## As2 Cd1 Mg1 P2 Sn2 (P1)
HSEsol results
cell volume per atom: 26 Å³ per atom

## calcium diiodide (P6̄2m)
MACE-MPA-0 (machine-learned potential) results
cell volume per atom: 36 Å³ per atom

## Bi2 Ca1 Zr1 (C2/m)
r²SCAN results
cell volume per atom: 30 Å³ per atom

## Ag3TaSe4 (P-43m)
optB88-vdW results
cell volume per atom: 31 Å³ per atom

## Ir1 Si1 Y2 (Amm2), ε_[001] = +2%, uniaxial
r2SCAN+SOC results
cell volume per atom: 22 Å³ per atom

## Ba1 I1 Lu1 O6 (P312)
MACE-MPA-0 (machine-learned potential) results
cell volume per atom: 17 Å³ per atom

## Ag1 As1 Cl6 Rb1 (C2)
r²SCAN results
cell volume per atom: 31 Å³ per atom

## Ir1 K1 S2 (P3̄m1)
SevenNet-l3i5 (machine-learned potential) results
cell volume per atom: 21 Å³ per atom

## Cd2 Mg1 S2 Te1 (I4̄m2)
r²SCAN results
cell volume per atom: 27 Å³ per atom

## Cu1 In1 Zr1 (F4̄3m)
HSE results
cell volume per atom: 20 Å³ per atom

## Al6 As1 N2 P3 (P3m1)
GGA-PBEsol results
cell volume per atom: 17 Å³ per atom

## Zr₂GaC MAX phase
GGA-PBEsol results
cell volume per atom: 17 Å³ per atom

## B2 CoGa (Pm-3m)
r²SCAN results
cell volume per atom: 11 Å³ per atom
experimental value: volume = 11.92 Å³/atom (diffraction)

## Cd1 Pb1 Se4 Sn2 (P2/m), ε_[100] = +1.5%, uniaxial
PET-MAD-S 1.6 (machine-learned potential) results
cell volume per atom: 27 Å³ per atom

## As2 Ga3 In1 P2 (Amm2)
SevenNet-0 (machine-learned potential) results
cell volume per atom: 23 Å³ per atom

## Sn3P4 (P-43m)
LDA results
cell volume per atom: 24 Å³ per atom

## CsCuCl2 (P4/nmm)
rev-vdW-DF2 results
cell volume per atom: 27 Å³ per atom

## Al1 Cu2 Mg8 Zn1 (P422), ε_[001] = -1%, uniaxial
r2SCAN+D3(BJ) results
cell volume per atom: 18 Å³ per atom

## Au1 Cl2 I1 K3 Rb1 (Pm)
r²SCAN results
cell volume per atom: 37 Å³ per atom

## N3 Nb1 Ti1 Zr1 (P3m1)
MACE-MPA-0 (machine-learned potential) results
cell volume per atom: 11 Å³ per atom

## Ag1 Cd1 Cu1 Ge1 S4 (I4̄)
HSE results
cell volume per atom: 22 Å³ per atom

## As2 Cd1 K2 Mg1 (P4̄m2)
WC results
cell volume per atom: 27 Å³ per atom

## Na2 O2 Pd1 (Cmc2₁)
GGA-PBEsol results
cell volume per atom: 13 Å³ per atom

## As1 Bi3 Sn2 Zn2 (C2)
r²SCAN results
cell volume per atom: 32 Å³ per atom

## Cu1 Lu1 Si1 (P6₃mc)
LDA results
cell volume per atom: 16 Å³ per atom
experimental value: Cu1 Lu1 Si1 (P63/mmc): volume = 17.33 Å³/atom (diffraction)

## Na1 Rb1 Se1 (P4/nmm)
AM05 results
cell volume per atom: 31 Å³ per atom

## AgSeO3 (P21/m), +4.5% biaxial strain in the (001) plane
HSE results
cell volume per atom: 14 Å³ per atom

## Ga1 In1 S2 Te1 (Cc)
AM05 results
cell volume per atom: 29 Å³ per atom

## TiMo2SnS8 (P2/m)
HSE06+D3(BJ) results
cell volume per atom: 19 Å³ per atom

## niobium monoboride (Pnma)
r²SCAN results
cell volume per atom: 11 Å³ per atom
experimental value: NbB (Cmcm): volume = 11.39 Å³/atom (diffraction)

## Ge1 Ti1 V1 (I4/mmm), ε_[100] = +1%, uniaxial
GGA-PBEsol results
cell volume per atom: 15 Å³ per atom

## Ba1 Be1 Ca1 Sb2 (Cmc2₁)
GGA-PBEsol results
cell volume per atom: 29 Å³ per atom